First-principles data

We ran GW (G₀W₀@PBE) on ordered Ba₀.₅Sr₀.₅TiO₃ (Amm2, No. 38) and found that its calculated direct gap Eg,dir is 3.815 eV. When Ba0.5Sr0.5TiO3 (alloy, Pm-3m) is measured, the smallest direct gap is 3.96 eV (film, optical transmittance).
We ran DFT (PBEsol) on HfCo₃Si₄ (Pm, No. 6) (remark: doubtful: it includes the strain energy of another functional's geometry) and found that its formation energy is -0.56 eV/atom.
When Ga3AlP4 (Cm) (+2% biaxial strain in the (010) plane, other dimensions held) is calculated with r2SCAN meta-GGA (remark: doubtful), the electron band mass is 0.35 m0.
We ran DFT (PBEsol) on WC-type niobium nitride (P-6m2, No. 187) ((0001)-plane biaxial strain: -1%) and found that its unit-cell parameter a is 2.904 angstrom, its lattice parameter c is 2.866 angstrom, its density is 8.479 g/cm³, its mean nearest-neighbor separation is 2.206 angstrom, its smallest first-neighbour distance of nitrogen is 2.206 angstrom and its d_max from N to its first coordination shell is 2.206 angstrom. Experiment gives unstrained NbN (WC type, P-6m2) a = 2.95, c = 2.772 Å (N-deficient, NbN0.80-NbN0.90). Experiment gives unstrained NbN (hexagonal) a density of 8.43 g/cm³.
We ran rev-vdW-DF2 on δ-gallium selenide (+0.5% uniaxial deformation along [11-20]) and found that its atomic volume is 25.0 Å³/atom. Experimentally, unstrained GaSe (P63mc) has a volume of 24.41 Å³/atom (diffraction).
We ran PET-OMAD-S (machine-learned potential) on Si₅Ge₇ (P3, No. 143) and found that its shear modulus (VRH average) is 45.49 GPa, its Young's modulus (Voigt–Reuss–Hill average) is 113.0 GPa, its elastic constant C11 is 136.1 GPa, its elastic constant C12 is 44.95 GPa, its elastic constant C13 is 33.56 GPa and its elastic constant C33 is 161.1 GPa.
We ran MACE-MPA-0 (machine-learned potential) on SrPbSn₂O₆ (Amm2, No. 38) and found that its formation energy is -1.94 eV/atom.
We ran SCAN on ordered GeS₀.₅Se₀.₅ (Pmn2₁, No. 31) ((010)-plane biaxial strain: -0.8%) and found that its calculated direct gap Eg,dir is 1.116 eV. In the lab, unstrained GeS0.5Se0.5 (alloy, Pnma) shows a smallest direct gap of 1.38 eV (polarised absorption and photoreflectance).
When RhCoNi₂ (C2/m, No. 12) is calculated with DFT (PBEsol), the formation energy is 0.05 eV/atom.
We ran PET-OMat-S (machine-learned potential) on potarite (PdHg) (P4/mmm) (+1.5% biaxial strain in the (001) plane) and found that its E_strain is 1.943 meV atom⁻¹ and its mean in-plane stress (negative in compression) is 1.075 GPa.
We ran WC on MgS (P63mc) (-1.2% biaxial strain in the (0001) plane) and found that its calculated Eg is 3.50 eV.
We ran SevenNet-l3i5 (machine-learned potential) on TiMoN₂ (P-3m1, No. 164) and found that its atomic volume is 10.1 Å³/atom.